rev-vdW-DF2 gives rhombohedral SrCAs2 (R-3m) a hole effective mass (harmonic mean over directions) of 0.200 mₑ, a C11 of 27.21 GPa, a C12 of 23.09 GPa, a C13 of 21.92 GPa and a C33 of 48.03 GPa.
DFT (r2SCAN) predicts that LaPb3 (Pm-3m) has an E_f of -0.57 eV atom⁻¹. When it is measured, the formation enthalpy is -229 kJ/mol (give or take 0.022, at 300 K, by direct isoperibol calorimetry).
DFT (LDA) gives hexagonal ordered Hf0.75Ti0.25B2 (P6/mmm) an incompressibility of 275 GPa.
DFT-PBEsol predicts that gamma-TiAl (P4/mmm) (+1.5% biaxial strain in the (001) plane) has a product of resistivity and electron mean free path in the ab plane of 8.182 10⁻¹⁶ Ω m², a ρ_0λ along c of 10.47 10⁻¹⁶ Ω m², a strain energy of 4.130 meV per atom and a mean in-plane stress σ_∥ (positive = tensile) of 2.449 GPa.
DFT-PBEsol predicts that cubic BSb (F-43m) has a relative permittivity ε_r (electronic contribution, averaged over directions) of 11.28, a static refractive index n(0) averaged over directions of 3.358 and a double refraction (n_e − n_o) of 0.000.
DFT (LDA) gives trigonal SrAl2Si2 (P-3m1) a DOS within ~0.2 eV of E_F of 0.154 states/eV per atom.
GW (G0W0 from PBE) predicts that zinc-blende BP (F-43m) has a calculated band-gap energy of 1.94 eV. In experiments on BP (F-43m), the band gap is 2.0 eV (300 K).
PBEsol+D3 predicts that tetragonal Zn3STe2 (I-4m2) has a CBM effective mass of 0.12 mₑ.
DFT-PBEsol gives hexagonal WC ((0001) biaxial strain, ε_∥ = +3%, ε_⊥ = 0) a lowest zone-centre optic mode frequency (negative when imaginary) of 531.3 cm^-1, a phonon resistivity ρ_ph perpendicular to c at T = 300 K of 13.05 μΩ·cm, a 300 K lattice-scattering resistivity along c of 18.51 μΩ·cm, a total EPC strength λ of 0.171 and an electronic mean free path at T = 300 K of 19.13 nm. As measured, unstrained WC (P-6m2) has a resistivity of 19.2 μΩ cm (printed as conductivity). As measured, unstrained WC (WC type, P-6m2) has a resistivity of 19.2 μΩ cm.
DFT-PBEsol gives tetragonal ZrTaB2 (P4/mmm) (using the ZrTaC2 cell parameters) a DOS within ~0.2 eV of E_F of 0.283 states/eV per atom, an average Fermi velocity of 8.267 10⁵ m/s, a ħω_p (directional average) of 6.722 eV, an ω_p (basal plane) of 6.704 eV, an intraband plasma frequency ω_p (E ∥ c) of 6.758 eV and a product of resistivity and electron mean free path, averaged over directions of 9.264 10⁻¹⁶ Ω m².
DFT-PBEsol predicts that tetragonal LiCdPS4 (I-4) has a lowest zone-centre optic mode frequency (negative when imaginary) of 56.65 cm^-1, a κ_l,avg (300 K) of 1.632 W/m·K, an in-plane (⊥ c) lattice thermal conductivity at 300 K of 1.504 W/m·K, a c-axis lattice thermal conductivity at 300 K of 1.887 W/m·K and an isotopically pure lattice thermal conductivity κ_pure at 300 K, averaged over x, y and z of 1.637 W/m·K.
DFT-PBEsol predicts that bcc V (at 12 GPa) has a DOS within ~0.2 eV of E_F of 1.643 states/eV per atom, an average Fermi velocity of 4.314 10⁵ m/s, a VRH shear modulus G of 37.62 GPa, a polycrystalline Young's modulus (Hill) of 107.3 GPa, a C11 of 351.0 GPa and a C12 of 186.5 GPa. In the lab, V (A2, Im-3m) at ambient pressure shows a shear modulus of 46.7 GPa. In the lab, V (bcc, Im-3m) at ambient pressure shows a Young's modulus of 131 GPa (average modulus), a C11 of 230 GPa (single crystal) and a C12 of 119 GPa.